Calculated properties

crystal  space group  case  functional  remark  calculated minimum direct energy gap [eV]  experiment
beta-silicon nitride  P6_3/m  +3.6% uniaxial strain along [11-20]  RPBE  -  4.645  unstrained Si3N4 (γ, spinel, Fd-3m): band gap 5.05 eV
scandium indium aluminum nitride ScInAlN3  P3m1  -1.5% biaxial strain in the (10-10) plane  DFT (LDA)  -  2.105  -
Ga2In2P3As  Pmm2  -  DFT-PBE  -  0.633  -
Mg4GeSiO8  P3m1  -  HSE06@PBE  -  5.914  -
zirconium platinum selenide Zr2PtSe6  -  two-dimensional structure, on the lattice of HfZr2Se6  DFT-HSE06  -  1.741  -
silicon dioxide (SiO2)  Cc  -2.4% uniaxial strain along [010]  TPSS  -  6.294  unstrained SiO2 (P42/mnm): optical gap 8.75 eV (single crystal, 290 K, optical absorption threshold)
tin germanide SnGe13  Cm  -  PBE0  -  0.271  -
GeBi3SbTe7  P3m1  -3% biaxial strain in the (0001) plane  HSE06@PBE  -  0.745  -
diamond cubic silicon  Fd-3m  -  DFT-HSE06  -  3.318  smallest direct gap 3.3 eV (298 K)
Rb2Mg2SbBi  P4mm  -1% uniaxial strain along [001]  GW (G0W0 from PBE)  -  1.066  -
cerium titanium oxide Ce3TiO8  C2/m  -  DFT-PBEsol  -  1.834  -
calcium aluminum hafnium oxide CaAl2HfO6  R32  -  AM05  -  3.877  -
ScGe2SbTe5  P3m1  -  B3LYP  -  1.073  -
CuPt-ordered GaInAs2  R3m  -1.5% biaxial strain in the (0001) plane  r2SCAN+rVV10  doubtful: the gap is so narrow that the bands may be crossed or inverted  0.133  unstrained Ga0.5In0.5As (alloy, F-43m): band gap 0.75 eV
Mo4S3Te5  Cm  -  HSE06@PBE  -  0.673  -
indium gallium aluminum oxide InGa2AlO6  R3  +2% uniaxial strain along [0001]  HSE06@PBE  -  3.971  -